Simulation summary

compound & symmetry & case & functional & mean atomic volume [Å³ per atom] & observed \\
\hline
BaMgAsBr & P4/nmm & +2% biaxial strain in the (110) plane & hybrid DFT (HSE06) & 30 & - \\
Ni4Sn5Ge3 & P-43m & +1.6% uniaxial strain along [001] & DFT (LDA) & 18 & - \\
CaN2Cl2 & C2/m & - & MACE-MPA-0+D3(BJ) (machine-learned potential) & 27 & - \\
Lu2AlSi2 & Immm & - & DFT-PBEsol & 19 & volume = 19.07 Å³/atom (diffraction) \\
Ge2W & Fddd, #70 & - & DFT-PBEsol & 15 & - \\
Ge3Pt2Si & P3m1, #156 & - & hybrid DFT (HSE06) & 21 & - \\
CGa4N2O & I-42m, #121 & - & hybrid DFT (HSE06) & 12 & - \\
Na2YBiTe3Se & Pm & -2% biaxial strain in the (010) plane & PET-MAD-S 1.6 (machine-learned potential) & 30 & - \\